Formula	Symmetry	Method	V/N [Å³ per atom]	lab value
Al₄GeS₇	Pmn2₁, No. 31	r2SCAN	23.9	-
BeTi₄N₂	Cmcm, No. 63	r2SCAN	11.6	-
CaSr₃O₄	Cmmm, No. 65	r2SCAN	16.3	-
Sr3CoN3	P63/m	r2SCAN	18.9	-
NiMgBr₄	C2/m, No. 12	r²SCAN+rVV10	24.9	-
Zn2PbSiP4	I-4	r2SCAN	21.3	-
holmium scandium oxide	Pnma, No. 62	r2SCAN	12.1	volume = 12.26 Å³/atom (diffraction)
Zn₂SrO₃	P2₁2₁2₁, No. 19	r2SCAN	15.3	-
Sn₂Cu₅Te₇	C2, No. 5	r²SCAN+rVV10	27.6	-
Sn₃Pb₃Zr₁₀	P-62m, No. 189	r2SCAN	23.2	-
Ruddlesden-Popper dibarium stannate	-	HSE06	16.3	volume = 16.17 Å³/atom (diffraction)
Cr₂BaO₄	Pmmn, No. 59	r²SCAN+U	13.5	volume = 13.37 Å³/atom (diffraction)
ZnCa₃O	Pm-3m, No. 221	r2SCAN	22.2	-
Heusler AlHfCo₂	-	r2SCAN	13.7	-
Zn₂K₃F₇	I4/mmm, No. 139	r2SCAN	14.4	volume = 14.54 Å³/atom (diffraction)
ZnAg₂SiTe₄	I-4, No. 82	r²SCAN+rVV10	29.3	-
Hf₂NiN₂	I4/mmm, No. 139	r2SCAN	11.7	-
cubic lanthanum aluminum oxide	Pm-3m, No. 221	r2SCAN	10.8	volume = 11.11 Å³/atom (diffraction)
TaZr₃N₂	P4/nmm, No. 129	r2SCAN	15.2	-
Bi₂Ca₂Sr₂O	I4/mmm, No. 139	r2SCAN	28.7	-
Ga₄As₃P	P-43m, No. 215	r²SCAN+rVV10	21.9	-
AlFe₂Sc₆	Immm, No. 71	r2SCAN	20.4	-
Pr3SnN	Pm-3m	r²SCAN+rVV10	25.6	-
ReCs₂F₇	C2/c, No. 15	r2SCAN	18.5	-
rutile-type ruthenium oxide	-	vdW-DF-cx	10.4	volume = 10.45 Å³/atom (diffraction)
CaYO₄	Cm, No. 8	r2SCAN	13.9	-
Hf2Pd2In	P4/mbm	r2SCAN	18.9	-
Ag₃GeTe₄	I-42m, No. 121	r²SCAN+rVV10	30.5	-
orthorhombic perovskite barium hafnium sulfide	-	r²SCAN+rVV10	24.4	-
In₃Ba₁₂O₄	Im-3, No. 204	r²SCAN+rVV10	34.7	-
K3AuTe	Pnma	r2SCAN	42.3	-
Ba3CoTa2O9	P-3m1	r²SCAN+U	13.7	-